First-principles data

At the PBEsol level, GaAl3O6 (R-3) (+3% uniaxial strain along [0001]) shows an a-axis length of 4.829 Å, a lattice constant c of 14.32 Å, a calculated density of 4.248 g/cm^3, an average nearest-neighbor distance ⟨d$_{NN}$⟩ of 1.875 Å, a min. O–1NN distance of 1.850 Å and a distance from oxygen to the furthest atom in its first coordination sphere of 2.031 Å. At the PBEsol level, Pb$_{2}$SnHg$_{2}$S$_{5}$ (R3m) shows an a-axis length of 4.059 Å, a lattice constant c of 48.43 Å, a calculated density of 7.890 g/cm^3 and an average nearest-neighbor distance ⟨d$_{NN}$⟩ of 2.815 Å. At the r2SCAN level, Sn4GeSi3 (Pmm2) shows an a-axis length of 4.238 Å, a lattice parameter b of 4.272 Å, a lattice constant c of 12.13 Å, a calculated density of 4.776 g/cm^3 and an average nearest-neighbor distance ⟨d$_{NN}$⟩ of 2.571 Å. At the r2SCAN level, TiSiO$_{4}$ (titanium orthosilicate) (P-3m1) shows an a-axis length of 5.424 Å, a lattice constant c of 9.501 Å, a calculated density of 1.920 g/cm^3 and an average nearest-neighbor distance ⟨d$_{NN}$⟩ of 1.686 Å. At the PBEsol level, SnSi$_{3}$O$_{8}$ (C2/m) (at 3 gigapascals) shows an a-axis length of 8.534 Å, a lattice parameter b of 5.669 Å, a lattice constant c of 4.341 Å, a calculated density of 5.236 g/cm^3, an average nearest-neighbor distance ⟨d$_{NN}$⟩ of 1.803 Å and a min. Sn–1NN distance of 2.002 Å. According to PBE, Ga$_{2}$SiO$_{5}$ (Pnma) has an a-axis length of 8.023 Å, a lattice parameter b of 5.990 Å, a lattice constant c of 7.805 Å, a calculated density of 4.383 g/cm^3, an average nearest-neighbor distance ⟨d$_{NN}$⟩ of 1.721 Å and a min. Ga–1NN distance of 1.805 Å. According to PBEsol, L10 AuCu (P4/mmm) (-0.5% biaxial strain in the (001) plane) has an a-axis length of 2.786 Å, a lattice constant c of 3.708 Å, a calculated density of 15.03 g/cm^3, an average nearest-neighbor distance ⟨d$_{NN}$⟩ of 2.706 Å, a min. Au–1NN distance of 2.706 Å and a distance from gold to the furthest atom in its first coordination sphere of 2.786 Å. In the lab, unstrained AuCu (tetra-auricupride, P4/mmm) shows a density of 15.03 g/cm³. In the lab, unstrained AuCu (P4/mmm) shows a = 2.8, c = 3.67 Å (X-ray diffraction). At the PBEsol level, CaPbZrTiO$_{6}$ (Pm) (+1% equibiaxial strain in (010)) shows an a-axis length of 4.380 Å, a lattice parameter b of 3.887 Å, a lattice constant c of 7.931 Å, a calculated density of 5.933 g/cm^3, an average nearest-neighbor distance ⟨d$_{NN}$⟩ of 2.009 Å and a min. Ti–1NN distance of 1.757 Å.